| Crystal | Symmetry | System | measured | Theory | Result |
|---|---|---|---|---|---|
| ZnTiSc2N | P4/mmm | - | - | r²SCAN | lattice constant a 4.356 Å; lattice constant c 4.136 Å |
| FeNaK2O3 | Cmme | substitutional N on the O site (N_O) (next to 1 Fe), 1 in 12 | - | HSE | lattice constant a 6.222 Å; lattice constant b 10.99 Å; lattice constant c 6.713 Å; mean distance from the doped site to its nearest neighbour 1.731 Å; change in volume per atom 0.294 % |
| coesite (silica) | - | - | a = 7.146, b = 12.392, c = 7.178 Å (single crystal, single-crystal X-ray diffraction, on the paper's own axes) | r²SCAN | lattice constant a 7.149 Å; lattice constant b 12.40 Å; lattice constant c 7.136 Å; β of the conventional cell 119.5 ° |
| YbCu2 | P63/mmc | Au substituting for Cu (site 2 of 2), 12.5% Au | - | r²SCAN | lattice constant a 5.236 Å |
| W3O8 | P2/c | - | - | r²SCAN | lattice constant a 5.046 Å; lattice constant b 5.744 Å; lattice constant c 10.47 Å; β of the conventional cell 118.8 ° |
| In2SeS | P-6m2 | substitutional P on the Se site (P_Se), 25% P | - | rev-vdW-DF2 | lattice constant a 3.977 Å; lattice constant c 16.37 Å; mean distance from the doped site to its 3 nearest neighbours 2.529 Å; change in volume per atom -1.236 % |
| Al6C3N2 | R-3m | Bi substituting for Al (next to 3 C), 1 in 18 | - | r²SCAN | lattice constant a 3.291 Å; lattice constant c 40.77 Å; mean distance from the doped site to its 3 nearest neighbours 2.163 Å; change in volume per atom 3.660 % |
| epsilon-Ti2N | P42/mnm | V substituting for Ti, 6.25% V | - | r²SCAN | lattice constant a 4.919 Å; lattice constant c 3.013 Å; mean distance from the doped site to its 3 nearest neighbours 2.027 Å; change in volume per atom -0.975 % |